DFT results

crystal, symmetry, system, method, remark, computed band gap E_g [eV], experimental value
uranium tantalum oxide UTaO₅, P222₁, -, HSE06 hybrid DFT, -, 3.19, -
perite PbBiO₂Cl, -, -, r²SCAN+rVV10, -, 2.46, "optical gap 2.45 eV (at an unstated temperature, by diffuse reflectance, on a powder)"
Ga₄GeAs₂Se, I4̄2m, -, HSE06 hybrid DFT, -, 1.35, -
CuHg8Zn7O16, C2/m, -, r²SCANh, -, 1.69, -
intermetallic DyFeCo₃Ga, P2/m, -, r2SCAN meta-GGA, 4f levels left out, 0.00, -
Li2MgSi, P-43m, -, r2SCAN meta-GGA, -, 0.36, -
VCoB3, Cmcm, -, r²SCAN+rVV10, -, 0.00, -
AgAsSe, Pnma, -, HSE06 with spin-orbit coupling, -, 0.00, -
lutetium aluminum carbide LuAl₃C₃, P6₃/mmc, -, r²SCANh, -, 0.77, -
BaCa7Sn16O40, Cm, no spin, HSE06 hybrid DFT, -, 3.15, -
AgCuHgSnTe₄, I4̄, -, HSE06 hybrid DFT, -, 0.32, -
3R-silver indium oxide, -, -, HSE06 hybrid DFT, -, 1.64, optical gap 1.9 eV (optical onset)
ordered Bi₂Te₀.₅S₂.₅, P2₁/m, -, r²SCAN+rVV10, -, 1.21, -
Li3ScBr6, C2, -, r²SCAN+rVV10, -, 3.56, -
titanium tin oxide TiSn₄O₁₀, P4̄2₁m, -, HSE06 hybrid DFT, -, 3.18, -
ordered BeSiAs₀.₅P₁.₅, C2, -, an optimally tuned hybrid with spin-orbit coupling, -, 1.74, -